Simulation summary

We ran PBE+D3(BJ) on copper gallium oxide (CuGaO<sub>2</sub>) (P4mm) and found that its lattice constant a is 3.937 Å, its density is 5.559 g/cm³ and its mean distance to the nearest neighbour is 1.996 Å. Experiment gives CuGaO2 (R-3m) a density of 6.034 g/cm³ (X-ray).

We ran DFT-r2SCAN on a sheet of MoWSe<sub>4</sub> and found that its lattice constant a is 3.318 Å, its lattice constant b is 5.750 Å, its mean distance to the nearest neighbour is 2.532 Å, its height between the outermost atoms is 3.320 Å, its shortest distance from Se to its first shell of neighbours is 2.529 Å and its longest distance from Se to its first shell of neighbours is 2.539 Å.

When MnP-type nickel germanide is calculated with DFT-PBE, the lattice constant a is 5.393 Å, the lattice constant b is 3.486 Å, the lattice constant c is 5.842 Å, the density is 7.944 g/cm³ and the mean distance to the nearest neighbour is 2.353 Å. In experiments on it, a = 5.381, b = 3.428, c = 5.811 Å (on the paper's own axes).

When CdZnSi<sub>2</sub>O<sub>6</sub> (R3) (at 10 GPa) is calculated with DFT-PBEsol, the lattice constant a is 4.783 Å, the lattice constant c is 14.07 Å, the density is 5.896 g/cm³, the mean distance to the nearest neighbour is 1.823 Å and the mean distance from the Si site to its 6 nearest neighbours is 1.788 Å.

When MnZnSr<sub>2</sub>As<sub>3</sub> (C2/m) is calculated with DFT-PBE, the lattice constant a is 16.26 Å, the lattice constant b is 4.223 Å, the lattice constant c is 12.16 Å and the β of the conventional cell is 124.2 °.

We ran rev-vdW-DF2 on Ge<sub>2</sub>Bi<sub>2</sub>Te<sub>5</sub> (R3m) (+2.25% biaxial strain in the (0001) plane) and found that its lattice constant a is 4.379 Å, its lattice constant c is 53.06 Å, its density is 6.790 g/cm³, its mean distance to the nearest neighbour is 3.004 Å, its shortest distance from Ge to its first shell of neighbours is 2.868 Å and its longest distance from Ge to its first shell of neighbours is 2.876 Å. In experiments on unstrained Ge2Bi2Te5 (trigonal, P-3m1), the density is 7.244 g/cm³ (calculated from lattice parameters).

When Ni<sub>3</sub>Li<sub>2</sub>Si (P4<sub>3</sub>32) is calculated with DFT-PBE, the lattice constant a is 6.672 Å.

When CrVO4-type PVO<sub>4</sub> (-2.25% biaxial strain in the (001) plane) is calculated with DFT-r2SCAN, the lattice constant a is 5.107 Å, the lattice constant b is 7.615 Å, the lattice constant c is 6.470 Å, the density is 3.852 g/cm³, the mean distance to the nearest neighbour is 1.594 Å and the shortest distance from O to its first shell of neighbours is 1.514 Å. As measured, PVO4 (Cmcm) has a = 5.232, b = 7.774, c = 6.285 Å (diffraction, on the paper's own axes).

When MoWS<sub>4</sub> (P-6m2) (+1.5% uniaxial strain along [0001]) is calculated with r2SCAN+D3(BJ), the lattice constant a is 3.167 Å, the lattice constant c is 12.54 Å, the density is 6.217 g/cm³, the mean distance to the nearest neighbour is 2.403 Å, the shortest distance from S to its first shell of neighbours is 2.401 Å and the longest distance from S to its first shell of neighbours is 2.406 Å.

When GeSi<sub>2</sub>O<sub>6</sub> (C222) (at 3 GPa) is calculated with DFT-PBEsol, the lattice constant a is 5.105 Å, the lattice constant b is 8.928 Å, the lattice constant c is 5.644 Å, the density is 2.902 g/cm³, the mean distance to the nearest neighbour is 1.622 Å and the shortest distance from Si to its first shell of neighbours is 1.606 Å.

When FeMn<sub>3</sub>P<sub>4</sub>O<sub>16</sub> (Pm) is calculated with PBE+U, the lattice constant a is 4.899 Å, the lattice constant b is 6.004 Å, the lattice constant c is 9.871 Å and the β of the conventional cell is 90.30 °.

We ran rev-vdW-DF2 on Pt<sub>4</sub>S<sub>3</sub>Se<sub>4</sub>Te (Pm) (-1% biaxial strain in the (001) plane) and found that its lattice constant a is 7.268 Å, its lattice constant b is 3.644 Å, its lattice constant c is 9.645 Å, its density is 8.584 g/cm³, its mean distance to the nearest neighbour is 2.388 Å and its shortest distance from Te to its first shell of neighbours is 2.591 Å.

We ran DFT (LDA) on HfZrMoN3 (P3m1) and found that its lattice constant a is 3.030 Å, its lattice constant c is 16.21 Å, its density is 10.50 g/cm³, its mean distance to the nearest neighbour is 2.180 Å, its shortest distance from Zr to its first shell of neighbours is 2.219 Å and its longest distance from Zr to its first shell of neighbours is 2.299 Å.

We ran DFT-r2SCAN on MoWNb (P3m1) (at 6 GPa) and found that its lattice constant a is 4.492 Å, its lattice constant c is 2.757 Å, its density is 12.85 g/cm³, its mean distance to the nearest neighbour is 2.744 Å, its shortest distance from Mo to its first shell of neighbours is 2.742 Å and its longest distance from Mo to its first shell of neighbours is 2.757 Å.

When Fe<sub>3</sub>MnGe<sub>8</sub> (C222) is calculated with DFT (LDA), the lattice constant a is 4.850 Å, the lattice constant b is 8.137 Å, the lattice constant c is 8.147 Å, the density is 8.299 g/cm³ and the mean distance to the nearest neighbour is 2.465 Å.

When AlTiSm<sub>2</sub>O<sub>6</sub> (P4/mmm) (at 3 GPa) is calculated with DFT-PBE, the lattice constant a is 3.841 Å, the lattice constant c is 7.628 Å, the density is 6.958 g/cm³, the mean distance to the nearest neighbour is 2.048 Å, the shortest distance from O to its first shell of neighbours is 1.875 Å and the longest distance from O to its first shell of neighbours is 1.939 Å.

We ran DFT-PBEsol on WCr3O8 (Cmmm) (-0.8% biaxial strain in the (001) plane) and found that its lattice constant a is 6.281 Å, its lattice constant b is 6.417 Å, its lattice constant c is 5.888 Å, its density is 6.546 g/cm³, its mean distance to the nearest neighbour is 1.909 Å and its shortest distance from Cr to its first shell of neighbours is 1.894 Å.

We ran DFT-PBE on Ni<sub>4</sub>GeSi<sub>3</sub> (Pm) (+3% biaxial strain in the (001) plane) and found that its lattice constant a is 5.414 Å, its lattice constant b is 3.466 Å, its lattice constant c is 5.535 Å, its density is 6.262 g/cm³, its mean distance to the nearest neighbour is 2.324 Å and its shortest distance from Ni to its first shell of neighbours is 2.299 Å.

We ran DFT-PBE on CaCoOS (Cmcm) and found that its lattice constant a is 3.646 Å, its lattice constant b is 12.00 Å, its lattice constant c is 5.670 Å, its density is 3.939 g/cm³ and its mean distance to the nearest neighbour is 2.167 Å.

We ran DFT-PBE on In<sub>9</sub>Cr<sub>4</sub>Tb<sub>11</sub> (Cmmm) and found that its lattice constant a is 14.71 Å, its lattice constant b is 22.09 Å and its lattice constant c is 3.722 Å.

We ran DFT-PBE on NaNbO3 (R3m) (+0.75% biaxial strain in the (0001) plane) and found that its lattice constant a is 5.674 Å, its lattice constant c is 6.926 Å, its density is 4.228 g/cm³, its longest distance from O to its first shell of neighbours is 2.133 Å and its strain normal to the (0001) plane is -0.612 %. In experiments on unstrained NaNbO3 (lueshite, Pbcm), the density is 4.44 g/cm³.

We ran DFT-PBEsol on smithsonite (ZnCO3) (R-3c) (+1.5% biaxial strain in the (0001) plane) and found that its lattice constant a is 4.735 Å, its lattice constant c is 14.65 Å, its density is 4.391 g/cm³, its mean distance to the nearest neighbour is 1.461 Å, its shortest distance from Zn to its first shell of neighbours is 2.123 Å and its longest distance from Zn to its first shell of neighbours is 2.123 Å. Experiment gives unstrained ZnCO3 (hexagonal, R-3c) a density of 4.4 g/cm³ (293 K). Experiment gives unstrained ZnCO3 (smithsonite, R-3c) a = 4.66, c = 15.02 Å.

When VNaF<sub>4</sub> (P2<sub>1</sub>/c) is calculated with PBE+U, the lattice constant a is 8.091 Å, the lattice constant b is 5.419 Å, the lattice constant c is 7.687 Å and the β of the conventional cell is 101.8 °.

We ran DFT-PBE on Al4MgZnO8 (F-43m) (-1% biaxial strain in the (111) plane) and found that its lattice constant a is 8.131 Å, its density is 4.023 g/cm³, its mean distance to the nearest neighbour is 1.928 Å, its shortest distance from Al to its first shell of neighbours is 1.918 Å, its longest distance from Al to its first shell of neighbours is 1.933 Å and its strain normal to the (111) plane is 0.513 %.

We ran DFT-r2SCAN on Hf<sub>2</sub>SnBaO<sub>6</sub> (Pmm2) (+1.6% biaxial strain in the (001) plane) and found that its lattice constant a is 4.210 Å, its lattice constant b is 8.418 Å, its lattice constant c is 4.121 Å, its density is 8.061 g/cm³, its mean distance to the nearest neighbour is 2.171 Å and its shortest distance from O to its first shell of neighbours is 2.003 Å.

We ran DFT-PBE on MgNi3C2 (P6422) and found that its lattice constant a is 4.739 Å and its lattice constant c is 8.934 Å.

When HfZr2CN2 (P3m1) is calculated with DFT-PBE, the lattice constant a is 3.267 Å, the lattice constant c is 7.984 Å, the density is 9.021 g/cm³, the mean distance to the nearest neighbour is 2.292 Å, the shortest distance from N to its first shell of neighbours is 2.282 Å and the longest distance from N to its first shell of neighbours is 2.340 Å.

When 4H-silicon carbide (+1.5% biaxial strain in the (0001) plane) is calculated with DFT-PBE, the lattice constant a is 3.140 Å, the lattice constant c is 10.10 Å, the density is 3.087 g/cm³, the mean distance to the nearest neighbour is 1.905 Å, the shortest distance from C to its first shell of neighbours is 1.901 Å and the longest distance from C to its first shell of neighbours is 1.918 Å. In the lab, unstrained SiC (4H, P63mc) shows a = 3.08 Å (may contain about 1 at% Al, X-ray diffraction) and a density of 3.22 g/cm³ (298 K, from lattice parameters).

We ran DFT-PBE on Ga<sub>4</sub>PAs<sub>3</sub> (Amm2) (+3.6% uniaxial strain along [100]) and found that its lattice constant a is 4.165 Å, its lattice constant b is 8.038 Å, its lattice constant c is 11.20 Å, its density is 4.736 g/cm³, its mean distance to the nearest neighbour is 2.447 Å and its shortest distance from P to its first shell of neighbours is 2.411 Å.

We ran DFT-PBEsol on Be2Mn (P63/mmc) (-0.8% biaxial strain in the (0001) plane) and found that its lattice constant a is 4.093 Å, its lattice constant c is 6.741 Å, its density is 4.955 g/cm³, its mean distance to the nearest neighbour is 2.144 Å, its shortest distance from Mn to its first shell of neighbours is 2.390 Å and its longest distance from Mn to its first shell of neighbours is 2.558 Å. Measurements on unstrained Be2Mn (MgZn2 type (C14), P63/mmc) find a = 4.23, c = 6.91 Å. Measurements on unstrained Be2Mn (P63/mmc) find a density of 4.494 g/cm³ (X-ray density).

When HgCd<sub>5</sub>S<sub>5</sub>Se (P31m) is calculated with DFT-r2SCAN, the lattice constant a is 7.269 Å, the lattice constant c is 6.832 Å, the density is 5.322 g/cm³ and the mean distance to the nearest neighbour is 2.555 Å.

We ran PBE+D3(BJ) on MoWS<sub>2</sub>Te<sub>2</sub> (P-6m2) (at 4 GPa) and found that its lattice constant a is 3.260 Å, its lattice constant c is 12.51 Å, its density is 8.641 g/cm³, its mean distance to the nearest neighbour is 2.548 Å, its shortest distance from Mo to its first shell of neighbours is 2.669 Å and its longest distance from Mo to its first shell of neighbours is 2.669 Å.